| Formula | Symmetry | Case | Theory | Remark | Result | measured |
|---|---|---|---|---|---|---|
| CaMnIn4S8 | R3m | Ga substituting for In (4-fold site), 1 in 8 | DFT-PBEsol | not the ground state | substitution energy E_sub 0.2 eV | - |
| Hf2 Se6 Ti1 | - | neutral Hf-on-Ti antisite in a sheet, 36-atom simulation cell | DFT-r2SCAN | - | ionization potential (IP) 5.7 eV | - |
| Ca3Ni2Ga3 | C2/m | (010) surface, 10.2 Å film | DFT-PBEsol | - | surface energy γ 1.3 J/m^2 | - |
| Ag1 Cd2 Ga1 Te4 | Pm, No. 6 | - | DFT-r2SCAN | - | atomic volume 33 Å^3/atom | - |
| Hf3 N8 Ti1 Zr4 | R-3m, No. 166 | B atom occupying a N lattice site (next to 3 Hf and 3 Zr), substitution level 1/16 | DFT-PBEsol | - | substitution energy E_sub 2.7 eV | - |
| As1 La4 P1 Sb2 | P2/m, No. 10 | - | DFT-HSE06 | - | electronic density of states near the Fermi level (within about 0.4 eV) 0.092 states/eV per atom | - |
| Bi3 S1 Sb2 | C2/m, No. 12 | - | optB88-vdW | - | electronic density of states near the Fermi level (within about 0.4 eV) 0.486 states/eV per atom | - |
| Co8Pd | I4/mmm | - | DFT-PBEsol | - | electronic density of states near the Fermi level (within about 0.4 eV) 1.080 states/eV per atom; spin polarization P close to the Fermi level -62.21 %; maximum atom-resolved spin moment 1.723 μB | - |
| Pd1 Ru3 Ti8 | P4/mmm, No. 123 | neutral Pd vacancy, 48-atom simulation cell | DFT-PBEsol | - | electronic density of states near the Fermi level (within about 0.4 eV) 0.963 states/eV per atom | - |
| Bi4 Sc5 Te1 | I4/m, No. 87 | neutral interstitial O, 30-atom cell, μi = μi(pure element) | DFT-HSE06 | doubtful: it includes the strain energy of another functional's geometry | formation energy -2.9 eV | - |
| Ge1 Mn3 | Pm-3n, No. 223 | - | HSEsol | - | electronic density of states near the Fermi level (within about 0.4 eV) 0.423 states/eV per atom; spin polarization P close to the Fermi level -23.48 %; maximum atom-resolved spin moment 4.029 μB | Ge1 Mn3 (P63/mmc): ordered moment = 2.5 μB (for Mn, roughly, at 100 K, by neutron diffraction, on a powder) |
| Ca1 Cu1 O8 W2 | P-1, No. 2 | F atom occupying an O lattice site (site 4 of 4), substitution level 1/32 | DFT-HSE06 | doubtful: it includes the strain energy of another functional's geometry | substitution energy E_sub -0.5 eV | - |